Simulation summary

Compound & Space group & System & Functional & Result & experiment \\
\hline
B6Bi & R-3m & - & DFT (PBEsol) & ΔHf 0.18 eV per atom & - \\
CaRuFeP2 & I-4m2, #119 & - & PET-OMat-S (machine-learned potential) & V/N 15.4 Å³ per atom & - \\
Sc2TaNbO8 & Pnc2, #30 & (001) in-plane biaxial strain of -1.2% & r2SCAN meta-GGA & conduction-band effective mass 1.58 m_0 & - \\
NaAg2InCl6 & R3 & - & MACE-MPA-0 (machine-learned potential) & V/N 25.8 Å³ per atom & - \\
Nb3S2 & I4/mmm, #139 & - & rVV10 & density of states within about 0.2 eV of the Fermi energy 0.480 states/eV per atom; G_VRH 51.53 GPa; modulus of elasticity (Hill average) 126.1 GPa; second-order elastic constant C11 294.7 GPa; second-order elastic constant C12 97.67 GPa; second-order elastic constant C13 20.46 GPa & - \\
RbK4CuBi2 & R-3m, #166 & - & DFT (PBEsol) & reciprocal of the direction-averaged inverse hole effective mass 0.692 m_0; G_VRH 4.55 GPa; modulus of elasticity (Hill average) 12.40 GPa; second-order elastic constant C11 29.88 GPa; second-order elastic constant C12 11.28 GPa & - \\
rutile SnO2 & P42/mnm & - & rigid-ion Morse (force field) & bulk elastic modulus 214 GPa & bulk modulus = 212.3 GPa (single crystal, 298 K, ultrasonic pulse superposition) \\
beta-InSe & - & +2.25% [11-20]/[1-100] shear strain & B3LYP & calculated Eg (direct) 1.529 eV & InSe (P63/mmc): band gap = 1.34 eV (as the energy of the lowest free exciton, at 17 K, by optical absorption, on a single crystal) \\